PET-OMAD-S (machine-learned potential) run on Bi2Se3 (P21/m) finished: bulk elastic modulus = 27 GPa [experimental value: Bi2Se3 (R-3m): bulk modulus = 32.9 GPa (powder, equation-of-state fit)]
SevenNet-0+D3(BJ) (machine-learned potential) run on YScCu₂O₂Se₂ (P4mm, No. 99) finished: bulk elastic modulus = 106 GPa
PBEsol run on Ba₃Au₂Hg₂As₄ (P3̄m1, No. 164) finished: bulk elastic modulus = 56 GPa
HISS run on LuCuCd (P6₃/mmc, No. 194) finished: bulk elastic modulus = 70 GPa
PBEsol run on NaInTe₂ (I4̄2d, No. 122) finished: bulk elastic modulus = 20 GPa
PET-OMat-S (machine-learned potential) run on Ga₂AlB₂Sb₅ (R3m, No. 160) finished: bulk elastic modulus = 58 GPa
PET-MAD-S 1.6 (machine-learned potential) run on BaCd2AuZn (I4mm) finished: bulk elastic modulus = 49 GPa
PBEsol run on Cu₃Ir₄Sn₂ (P3̄m1, No. 164) finished: bulk elastic modulus = 223 GPa
PBEsol run on Rh₂B (Pnnm, No. 58) finished: bulk elastic modulus = 263 GPa
PBEsol run on Sr₃Al₂S₆ (I4/mmm, No. 139) finished: bulk elastic modulus = 60 GPa
PBEsol run on In₂AlAs₃ (Cm, No. 8) finished: bulk elastic modulus = 56 GPa
MACE-MPA-0 (machine-learned potential) run on Au₃In₄ (R3̄m, No. 166) finished: bulk elastic modulus = 43 GPa
PBEsol run on Ag₂AlGaO₄ (P3̄m1, No. 164), (1+1) SL finished: bulk elastic modulus = 163 GPa
PET-OMAD-S (machine-learned potential) run on InAl4As3Bi2 (Imm2) finished: bulk elastic modulus = 52 GPa
PBEsol run on SrLaAgSn (F4̄3m, No. 216) finished: bulk elastic modulus = 48 GPa
SevenNet-0 (machine-learned potential) run on Hf₃Se (Cmcm, No. 63) (remark: doubtful: it relaxed to a cell whose proportions differ from the given one's by over 8%) finished: bulk elastic modulus = 116 GPa
PBEsol run on LaYSc₂Au₄Si₄ (C2/m, No. 12) finished: bulk elastic modulus = 110 GPa
PET-MAD-S 1.6 (machine-learned potential) run on InGa₂AsSb₂ (I4̄m2, No. 119) finished: bulk elastic modulus = 50 GPa
N12 run on MgTiZn (P4/nmm, No. 129) finished: bulk elastic modulus = 73 GPa
HSE06 run on ZrAuAl (P6̄m2, No. 187) finished: bulk elastic modulus = 136 GPa
PBEsol run on Ti₂VMo₂ (R3̄m, No. 166) finished: bulk elastic modulus = 184 GPa
HSE06 run on Mg₇ZnSi₄ (P4̄3m, No. 215) finished: bulk elastic modulus = 59 GPa
PBEsol run on MgCd₃Se₂Te₂ (Cmm2, No. 35) finished: bulk elastic modulus = 44 GPa
PBEsol run on HfZrB₄ (P6/mmm, No. 191) finished: bulk elastic modulus = 258 GPa
LDA run on LiCuSc2S4 (I-42m) finished: bulk elastic modulus = 61 GPa
HSE06 run on Sc₂SbBi (P6₃/mmc, No. 194) finished: bulk elastic modulus = 68 GPa
PBEsol run on AgAlGeO₄ (I4̄, No. 82) finished: bulk elastic modulus = 76 GPa
HSE06 run on BaTiN₂ (P4/nmm, No. 129) finished: bulk elastic modulus = 110 GPa
PBEsol run on HfTiNbGa (P4mm, No. 99) finished: bulk elastic modulus = 132 GPa
PET-OMAD-S (machine-learned potential) run on Ba₂Zn₂Sb₂O (P6₃/mmc, No. 194) finished: bulk elastic modulus = 47 GPa
PBEsol run on TiMoSi₂C₄ (P3m1, No. 156) finished: bulk elastic modulus = 205 GPa
PBEsol run on MgScAgNi (F4̄3m, No. 216) finished: bulk elastic modulus = 95 GPa